hexagonal AuCoAs (space group P-62m) (P = 7.5 GPa) was studied in SevenNet-0 (machine-learned potential), where its volume equals 14.6 Å³ per atom.
PtNi3Si4 (space group Cmc21) (+0.8% uniaxial strain along [010]) was studied in GGA-PBE, where its volume equals 13.1 Å³ per atom.
Within r²SCAN, Ta4WN5 (space group P-6m2) (+2% uniaxial strain along [0001]) is found to have a volume of 10.8 Å³ per atom.
monoclinic KH2PO3S (space group Cm) (+1% (010) biaxial strain) was studied in optB88-vdW, where its volume equals 14.1 Å³ per atom. In experiments on unstrained KH2PO3S (Cm), the volume is 14.40 Å³/atom (293 K, diffraction).
Within GGA-PBE, tetragonal Ti4CoBi2 (space group I4/mcm) is found to have a volume of 19.6 Å³ per atom.
monoclinic SnSi2Ge3 (space group Cm) was studied in RPBE, where its volume equals 25.3 Å³ per atom.
tetragonal LiGaZr2O6 (space group P4/mmm) was studied in GGA-PBE, where its volume equals 14.0 Å³ per atom.
Bi (space group Im-3m) was studied in GGA-PBE, where its volume equals 31.5 Å³ per atom. Measurements on Bi (R-3m) find a volume of 35.38 Å³/atom (diffraction).
Within PET-MAD-S 1.6 (machine-learned potential), rhombohedral In3AlP2As2 (space group R3m) is found to have a volume of 25.7 Å³ per atom.
Within SevenNet-0 (machine-learned potential), triclinic ScNb2VB4 (space group P1) is found to have a volume of 11.3 Å³ per atom.
hexagonal ordered Ta0.5Nb0.5P (space group P-6m2) (P = 4 GPa) was studied in PBE+rVV10L, where its volume equals 15.6 Å³ per atom.
B1 LiBr was studied in PET-OMat-S (machine-learned potential), where its volume equals 20.9 Å³ per atom. In experiments on it, the volume is 20.81 Å³/atom (diffraction).
Pd7Ga3 (space group C2/m) (-2% biaxial strain in the (001) plane) was studied in r²SCAN, where its volume equals 14.4 Å³ per atom.
BaRhAgAs2 (space group I-4m2) (-1.5% biaxial strain in the (001) plane) was studied in SevenNet-l3i5 (machine-learned potential), where its volume equals 22.4 Å³ per atom.
Within GGA-PBE, Zr3SnO8 (space group I-42m) is found to have a volume of 11.6 Å³ per atom.
Within rev-vdW-DF2, Pb2InNbO6 (space group Pmm2) is found to have a volume of 15.2 Å³ per atom.